Calculated properties

| Compound | Symmetry | Functional | Result | experiment |
|---|---|---|---|---|
| ScNiPtZn | F-43m | r2SCAN | Pt–Zn nearest-neighbor distance 2.67 Å; Sc–Ni nearest-neighbor distance 2.67 Å | - |
| Br6Cs3Ti | No. 15 | r²SCAN+U+rVV10 | conduction-band density-of-states effective mass 12 m_e; effective density of states in the conduction band at 300 K 1e+21 cm^-3; energy offset of the next same-spin conduction band 0.00 eV; exchange splitting between the conduction band minima of the two spin channels 0.65 eV; effective mass (holes) 17 m_e; hole density-of-states effective mass 5.5 m_e | - |
| Ga3RuY3 | No. 12 | r2SCAN | bulk modulus B 81 GPa | - |
| F5SbSn | No. 9 | r2SCAN | Vzz(Sn) -17.8 ×10²¹ V/m²; asymmetry parameter η of the Sn EFG tensor 0.27; Vzz(Sb) -38.5 ×10²¹ V/m²; asymmetry parameter η of the Sb EFG tensor 0.26; abs(CQ) for Sb 506 MHz; highest-frequency Sb NQR line 150 MHz | - |
| CaZrO3 | P4mm | r2SCAN | Zr–O nearest-neighbor distance 1.96 Å; Ca–O nearest-neighbor distance 2.41 Å | - |
| CeK2Li2Se4 | No. 12 | HSE06 | theoretical smallest valence-to-conduction band separation at the same k-point 2.08 eV; theoretical band gap with SOC 1.72 eV; theoretical smallest same-k valence-to-conduction gap with SOC 1.92 eV | - |
| YZr2Ga6 | P6/mmm | r2SCAN | nearest-neighbour spacing d(Ga–Ga) 2.34 Å; Zr–Ga nearest-neighbor distance 3.04 Å; Y–Ga nearest-neighbor distance 3.06 Å | - |
| paraelectric ISSb | - | r²SCAN+rVV10 | E_form -0.38 eV atom⁻¹ | ISSb (phase not stated): formation enthalpy -25.4 kcal/mol (vapour pressure measurement) |
| Ag5Pt5Sr2 | No. 47 | r2SCAN | number of electrons in occupied 5d states per Pt atom 9.2; band center ε_5d − EF of occupied Pt states -2.66 eV; number of electrons in occupied 4d states per Ag atom 9.8; band center ε_4d − EF of occupied Ag states -4.85 eV | - |
| Co4Hf5Mn | No. 123 | r²SCAN+SOC | magnetic anisotropy energy density 1.21 MJ/m³; magnetocrystalline anisotropy energy 0.30 meV per magnetic atom; anisotropy field 13 T; dimensionless magnetic hardness (κ) 5.09; BH_max limit 12 kJ/m³; magnetization due to electron spin 0.24 T | - |
| AlLaO3 | No. 63 | r²SCAN shifted to the HSE06 gap | n∞ 1.79; ε_inf 3.19; index of refraction n for 589 nm light 1.81; long-wavelength Δn 0.009; optical birefringence at 589 nm 0.010; Abbe number 49 | AlLaO3 (R-3c): refractive index 2 (at 1240 nm, spectroscopic ellipsometry); AlLaO3 (phase not stated): electronic permittivity 4 |
| HfPd4Pt3 | No. 71 | r2SCAN | number of electrons in occupied 5d states per Hf atom 2.8; band center ε_5d − EF of occupied Hf states -3.69 eV; number of electrons in occupied 4d states per Pd atom 9.3; band center ε_4d − EF of occupied Pd states -2.66 eV; number of electrons in occupied 5d states per Pt atom 8.9; band center ε_5d − EF of occupied Pt states -3.37 eV | - |
| BaIn6Sr2 | No. 191 | r2SCAN | mean Bader atomic volume of barium 30.4 Å^3; mean Bader atomic volume of strontium 23.2 Å^3; mean Bader atomic volume of indium 37.7 Å^3 | - |
| BaAsF5 | Pbcm | r2SCAN | effective electron mass in the c direction 1.1 m_e; electron effective mass along b 1.1 m_e; effective mass of electrons along the crystallographic a axis 1.3 m_e | - |
| FePd8Pt2 | No. 12 | r2SCAN | site-projected magnetic moment of Fe 3.61 Bohr magnetons; site-projected magnetic moment of Pt 0.31 Bohr magnetons | - |
| Br6InPuSr | No. 163 | r²SCAN+rVV10 shifted to the HSE06 gap | theoretical offset of the absorption onset above the band gap 0.21 eV; direct optical absorption onset E_onset at 10 μm⁻¹ 4.97 eV; direct-transition absorption coefficient α(589 nm) 0.00 per μm; ideal PCE at 0.5 μm absorber thickness (direct transitions only) 4.5 % | - |
| GaGeHf | No. 63 | r2SCAN | bare conduction-electron plasma energy Ep 5.20 eV; unscreened plasma energy (minimum over polarisation directions) 4.18 eV; lowest-energy plasmon 17.46 eV; solar-weighted absorptance of an optically thick sample 43 %; visible light transmittance of a 10 nm film 19 %; hyperbolic bandwidth 0.00 eV | - |
| CrPd6Sb | No. 123 | r2SCAN | shear elastic modulus 53.4 GPa; E 145 GPa; Poisson ratio 0.35; ρ 10.9 g cm⁻³; bulk modulus B 165 GPa; universal anisotropy 0.74 | - |
| SrNbV2O8 | P-3m1 | r²SCAN+U | shear elastic modulus 29.2 GPa; E 77.7 GPa; Poisson ratio 0.33; ρ 3.74 g cm⁻³; bulk modulus B 74.8 GPa; universal anisotropy 1.3 | - |
| Bi3Ni | No. 11 | r²SCAN+rVV10 | ⟨q_Bader⟩(Ni) -0.29 e; ⟨q_Bader⟩(Bi) 0.10 e | - |
| Ba3CCaN4 | No. 62 | r2SCAN | VB1–VB2 splitting 0.00 eV | - |
| AsInO4 | No. 63 | r2SCAN | CBM effective mass 0.31 m_e | - |
| Na2InPuBr6 | R3 | r²SCAN+U | ⟨q_Bader⟩(Na) 0.88 e; ⟨q_Bader⟩(In) 0.76 e; ⟨q_Bader⟩(Pu) 1.95 e; ⟨q_Bader⟩(Br) -0.75 e | - |
| Ag2AsBa2P | No. 187 | r²SCAN+rVV10 shifted to the HSE06 gap | n∞ 3.30; ε_inf 10.9; index of refraction n for 589 nm light 4.21; long-wavelength Δn 0.600; optical birefringence at 589 nm 0.976; direct optical absorption onset E_onset at 1 μm⁻¹ 0.94 eV | - |